ULa₂O₆ (space group P3̄m1); LDA+U; mean electron mass: 5.06 electron masses
Hf₂PtS₂Se₄ (space group Cm), +2% uniaxial strain along [001], other dimensions held; HSE06+D3(BJ); calculated smallest direct gap: 1.726 eV
NaAuTeSe2 (space group C2/c); DFT (PBEsol); mean distance from the Na site to its 9 nearest neighbours: 3.335 Å
AgAlHfSe₄ (space group I4̄); SCAN; hole mass (harmonic mean over directions): 1.266 m_e
W3Mo5 (space group Imm2), on the lattice of Nb3Mo5; r2SCAN meta-GGA; mean distance to the nearest neighbour: 2.771 Å; mean distance from the W site to its 14 nearest neighbours: 2.957 Å
strontium aluminum niobate (space group Fm3̄m), +3% biaxial strain in the (001) plane; DFT (PBEsol); energy relative to the unstrained cell: 20.64 meV/atom; mean in-plane stress, positive in tension: 8.960 GPa
B1 zinc monoselenide; DFT (PBEsol); volume: 18.3 Å³ per atom [experimental value: ZnSe (F-43m): volume 22.76 Å³/atom (diffraction)]
Cs₂Te₃ (space group Cmc2₁), -1% uniaxial strain along [100]; r2SCAN meta-GGA; mean electron mass: 0.43 electron masses